| formula | symmetry | case | theory | remark | result | experimental value |
|---|---|---|---|---|---|---|
| C | R-3m | under uniaxial strain of -0.5% in the [1-100] direction | rev-vdW-DF2 | - | elastic strain energy 0.730 meV atom⁻¹; uniaxial stress (tension positive) -5.018 GPa | - |
| ordered Sc0.75In0.25N | P4/mmm | under uniaxial strain of -1% in the [100] direction | PET-MAD-S 1.6 (machine-learned potential) | - | volume per atom 11.6 Å3/atom | - |
| InPb2N | P63/mmc | - | MACE-MPA-0 (machine-learned potential) | - | volume per atom 24.4 Å3/atom | - |
| Ba2CdB6O12 | R-3 | - | DFT-PBEsol | - | theoretical band gap 4.42 eV | band gap = 4.59 eV (powder, UV-vis-NIR diffuse reflectance) |
| full-Heusler Co2FeAl | - | - | LDA (VWN) | doubtful | density of states within about 0.2 eV of the Fermi energy 0.332 states/eV per atom; spin polarisation in the vicinity of the Fermi level 37.88 % | - |
| Ti3MoSi3Ge | Pm | under uniaxial strain of -2% in the [100] direction | PET-MAD-S 1.6 (machine-learned potential) | - | volume per atom 15.0 Å3/atom | - |
| GeSiO4 | C2/m | at 6 GPa | DFT-PBEsol | - | harmonic average of the effective mass of holes over crystal directions 1.233 m_e | - |
| La2WS6 | R-3 | - | DFT-PBE | - | E_form -1.29 eV/atom | - |
| ordered CdS0.25Se0.5Te0.25 | Pm | - | Stillinger-Weber (force field) | - | volume per atom 28.4 Å3/atom | - |
| WReO6 | P4/mmm | - | revPBE | - | min. optical phonon freq. at Γ (imag. as negative) 30.34 cm-1 | - |
| LiCuAl2 | P-3m1 | - | DFT-PBEsol | - | volumetric mass density 2.779 g cm⁻³; average nearest-neighbour interatomic distance 2.471 Å; lattice parameter along the a axis 4.169 Å; c-axis length 4.942 Å; average distance from the Li site to its 8 nearest neighbors 2.924 Å | - |
| ordered WSe1.75S0.25 | Cm | biaxially strained by -3% in the (001) plane, cell otherwise fixed | DFT-PBE | - | harmonic average of the effective mass of holes over crystal directions 0.713 m_e | - |